1. LiCrGe2O6 (P21/c): BLYP formation energy -1.85 eV/atom
2. Cs2KMnF6 (Fm-3m): optB88-vdW formation energy -2.95 eV/atom
3. cobalt antimonate (P4<sub>2</sub>/mnm): LAK formation energy -1.56 eV/atom
4. ferberite (iron(II) tungstate) (P2/c): r2SCAN formation energy -2.04 eV/atom; vs experiment: formation enthalpy -1184 kJ/mol (298 K)
5. tetraindium tritelluride (Pnnm): r2SCAN formation energy -0.40 eV/atom; vs experiment: formation enthalpy -235.5 kJ/mol (powder, 298.15 K, bomb calorimetry of the reaction with Te to InTe)
6. D88 Zr<sub>5</sub>Si<sub>3</sub>: PET-OMATPES (a learned potential that was trained on r²SCAN), at its own relaxed structure and not DFT's formation energy -0.86 eV/atom; vs experiment: formation enthalpy -613 kJ/mol, or -0.794 eV/atom
7. orthorhombic Ag2SO4 (Fddd): BLYP formation energy -0.83 eV/atom; vs experiment: formation enthalpy -1.0562 eV/atom (II, 298 K)
8. Cs3Sb2I9 (P-3m1): r2SCAN formation energy -1.04 eV/atom
9. diaspore (aluminum oxide hydroxide) (Pnma): optB86b-vdW formation energy -2.45 eV/atom; vs experiment: formation enthalpy -2000 kJ/mol for Al2O3(H2O), or -2.591 eV/atom (diaspore, 298 K)
10. post-perovskite calcium iridate: rVV10 formation energy -1.92 eV/atom
11. scheelite-type barium tungstate: HSE06 formation energy -2.69 eV/atom; vs experiment: formation enthalpy -1634 kJ/mol (tetragonal)
12. HgTe (F-43m): r2SCAN formation energy -0.20 eV/atom; vs experiment: formation enthalpy -32.2 kJ/mol (cubic, 298 K)
13. Tl<sub>4</sub>CdI<sub>6</sub> (P4/mnc): LDA formation energy -0.56 eV/atom
14. body-centered orthorhombic beryllium hydride: BEEF-vdW, with its ensemble's spread formation energy -0.05 eV/atom; vs experiment: BeH2 (phase not stated): formation enthalpy -19 kJ/mol (298 K)
15. Mo<sub>5</sub>Ge<sub>3</sub> (P6<sub>3</sub>/mcm): optB88-vdW formation energy 0.03 eV/atom
16. phenakite (beryllium silicate): optB86b-vdW formation energy -2.93 eV/atom; vs experiment: formation enthalpy -512.5 kcal/mol, or -3.175 eV/atom (phenacite, 298 K)
17. galenobismutite (PbBi<sub>2</sub>S<sub>4</sub>): r²SCANh (remark: it relaxed far from the starting structure) formation energy -0.48 eV/atom
18. LaAl (Cmcm): rVV10 formation energy -0.39 eV/atom
19. A15 Nb3Al (Pm-3n): HSEsol formation energy -0.24 eV/atom; vs experiment: formation enthalpy -77 kJ/mol, or -0.2 eV/atom (powder, 298 K, Knudsen effusion vapour pressure)
20. NiPS3 (C2/m): PBEsol formation energy -0.29 eV/atom
21. Ba2EuSbO6 (Fm-3m): r²SCAN, corrected for spin-orbit coupling formation energy -2.75 eV/atom
22. hexagonal InGaO<sub>3</sub> (P6<sub>3</sub>/mmc): PBEsol formation energy -1.79 eV/atom
23. Cs<sub>2</sub>CdSn<sub>3</sub>Se<sub>8</sub> (P2<sub>1</sub>2<sub>1</sub>2<sub>1</sub>): optB86b-vdW formation energy -0.66 eV/atom
24. B2 ScCu: r²SCAN0 formation energy -0.24 eV/atom